DFT results

In3GaPAs3 in Pm, (100) biaxial strain, ε = +2.4% by GGA-PBEsol → cell volume per atom 27 Å3/atom
Ga5AlN6 in P31m, +2% uniaxial strain along [11-20] by PET-OMat-S (machine-learned potential) → cell volume per atom 12 Å3/atom
TaP in P-6m2 by GGA-PBE → cell volume per atom 16 Å3/atom
RbLaS2 in R-3m, (10-10) biaxial strain, ε = -1.2% by PET-OMAD-S (machine-learned potential) → cell volume per atom 29 Å3/atom; vs observed: unstrained RbLaS2 (R-3m): volume = 30.54 Å³/atom (293 K, diffraction)
B1 SrSe by GGA-PBEsol → cell volume per atom 30 Å3/atom; vs observed: volume = 30.23 Å³/atom (diffraction)
Mn3Co3AsSbP in P-6, under 7.5 GPa by PET-OMat-S (machine-learned potential) → cell volume per atom 13 Å3/atom
ordered HgSe0.5Te0.5 in P3m1 by RPBE → cell volume per atom 35 Å3/atom
GeBiSbS4 in I-4m2 by GGA-PBE → cell volume per atom 24 Å3/atom
Ho2YNi9Zn6 in P6/mmm by GGA-PBE → cell volume per atom 15 Å3/atom
β-TaNO in P21/c by GGA-PBEsol → cell volume per atom 11 Å3/atom; vs observed: volume = 10.66 Å³/atom (diffraction)
Sr2TiBiO6 in P4/mmm by SevenNet-0 (machine-learned potential) → cell volume per atom 14 Å3/atom
ordered Si0.5Ge0.5 in Pmma by SevenNet-l3i5 (machine-learned potential) → cell volume per atom 22 Å3/atom